Simulation summary

WC gives the (100) surface plane of orthorhombic S$_{2}$SnSr [Pmn2$_{1}$] (4.1-Å-thick slab) a conduction band minimum below the vacuum level of 2.52 eV.
LDA predicts that a sheet of Zr4S7Se has a conduction band minimum below the vacuum level of 5.60 eV.
PBEsol predicts that the (110) surface plane of monoclinic Ba$_{2}$O$_{7}$Ta$_{2}$ [C2/m] (18.6-Å-thick slab) has a conduction band minimum below the vacuum level of 2.19 eV.
LDA predicts that a free-standing 2D crystal of monoclinic PdS$_{4}$Sn [P2/m] (number of layers: 2) has a conduction band minimum below the vacuum level of 5.62 eV.
r2SCAN gives a slab cut parallel to the (101) plane of FIRb (thickness ≈ 8 Å, indices referred to the ordered cell, Cs substituted for the outermost Rb) a conduction band minimum below the vacuum level of 2.15 eV.
HSE06 gives the (110) surface plane of triclinic CuO$_{6}$Y$_{3}$ [P$\bar{1}$] (8.6-Å-thick slab) a conduction band minimum below the vacuum level of 4.12 eV.
r2SCAN+rVV10 gives the (100) surface plane of monoclinic ordered CdS$_{0.4}$Se$_{0.6}$ [C2] (18.9-Å-thick slab) a conduction band minimum below the vacuum level of 5.03 eV.
r2SCAN predicts that the (11$\bar{2}$0) surface plane of rhombohedral AsTe$_{2}$Tl [R3m] (6.2-Å-thick slab) has a conduction band minimum below the vacuum level of 4.12 eV.
HSE06 gives the (100) surface plane of monoclinic AsNSr$_{2}$Zn [P2$_{1}$/m] (13.0-Å-thick slab) a conduction band minimum below the vacuum level of 1.46 eV.
r2SCAN predicts that the (010) surface plane of orthorhombic GeNiSc [Pnma] (4.0-Å-thick slab) has a conduction band minimum below the vacuum level of 4.04 eV.
r2SCAN gives a neutral vacant Cl site (2-fold site) in a sheet of AgAuCl$_{4}$ (36-atom host supercell) (remark: doubtful) a conduction band minimum below the vacuum level of 6.23 eV.
HSE06 predicts that the (100) surface plane of tetragonal BaCuPS$_{4}$ [I$\bar{4}$] (10.1-Å-thick slab) has a conduction band minimum below the vacuum level of 2.44 eV.
HSE03+SOC gives the (11-20) surface of Cd2ZnS2Te [P3m1] (4.1 Å film) a conduction band minimum below the vacuum level of 3.32 eV.
vdW-DF-C09 gives the (100) surface plane of orthorhombic perovskite GeO$_{3}$Zn (5.1-Å-thick slab) a conduction band minimum below the vacuum level of 4.65 eV.
r2SCAN predicts that the (010) surface plane of monoclinic ordered In$_{0.5}$Ga$_{0.5}$S [C2/c] (11.9-Å-thick slab) has a conduction band minimum below the vacuum level of 5.27 eV.
PBEsol gives the (100) surface plane of Rh2O3(II)-type Ga$_{2}$O$_{3}$ (11.0-Å-thick slab) a conduction band minimum below the vacuum level of 4.35 eV. Measurements on Ga2O3 (C2/m) find an electron affinity of 4 eV (single crystal, (100) face, photoemission spectroscopy).
HSE06 predicts that the (11$\bar{2}$0) surface plane of trigonal CdO$_{6}$TeTi [P312] (10.3-Å-thick slab) has a conduction band minimum below the vacuum level of 4.85 eV.
HSE06 gives the (11$\bar{2}$0) surface plane of trigonal C$_{4}$Mo$_{2}$SiTi [P3m1] (8.3-Å-thick slab) (remark: doubtful: this k-mesh is coarse for a metal) a conduction band minimum below the vacuum level of 4.02 eV.
HSE06 gives the (100) surface plane of triclinic Au$_{5}$BiS$_{4}$ [P$\bar{1}$] (8.1-Å-thick slab) (remark: doubtful: this k-mesh is coarse for a metal) a conduction band minimum below the vacuum level of 4.17 eV.
HSE06 predicts that the (110) surface plane of orthorhombic Ag$_{2}$GeHgSe$_{2}$Te$_{2}$ [Fmm2] (9.2-Å-thick slab) has a conduction band minimum below the vacuum level of 4.02 eV.
r2SCAN gives the (111) surface of Fr2PdBr6 [Fm-3m] (18.6 Å film) a conduction band minimum below the vacuum level of 5.24 eV.
rSCAN predicts that the (100) surface of SnPtO4 [Cmmm] (13.1 Å film) has a conduction band minimum below the vacuum level of 7.04 eV.
LDA predicts that the (11$\bar{2}$0) surface plane of rhombohedral ordered ZnS$_{0.5}$Te$_{0.5}$ [R3m] (4.0-Å-thick slab) has a conduction band minimum below the vacuum level of 3.41 eV.
r2SCAN+SOC predicts that the (101) surface plane of tetragonal PdSe [P4$_{2}$/mmc] (9.5-Å-thick slab) has a conduction band minimum below the vacuum level of 5.29 eV.